DFT results

We ran PBEsol on cesium magnesium phosphide (CsMgP) [P4/nmm, No. 129] and found that its V/N is 28.2 Å^3/atom.
We ran r2SCAN on magnesium cadmium telluride (MgCd$_{2}$Te$_{3}$) [Cmc2$_{1}$, No. 36] and found that its V/N is 34.8 Å^3/atom.
We ran HSE06 on CsCl-type ScZn and found that its V/N is 18.9 Å^3/atom. Measurements on it find a volume of 18.80 Å³/atom (diffraction).
We ran Stillinger-Weber (force field) on CdHg$_{2}$STe$_{2}$ [C222, No. 21] (remark: doubtful: it relaxed to a cell whose proportions differ from the given one's by over 8%) and found that its V/N is 28.6 Å^3/atom.
We ran r2SCAN on niobium titanium carbide (NbTi$_{3}$C$_{2}$) [Pm, No. 6] and found that its V/N is 13.4 Å^3/atom.
When orthorhombic perovskite bismuth indate [Pna2$_{1}$, No. 33] ((010)-plane biaxial strain: +1.5%) is calculated with PBEsol, the V/N is 14.2 Å^3/atom. When unstrained BiInO3 (Pna21) is measured, the volume is 13.99 Å³/atom (diffraction).
When MgCdSn$_{2}$Bi$_{4}$ intermetallic [I$\bar{4}$, No. 82] is calculated with LDA, the V/N is 35.9 Å^3/atom.
When CdSbAs [P3m1, No. 156] is calculated with optB86b-vdW, the V/N is 25.1 Å^3/atom.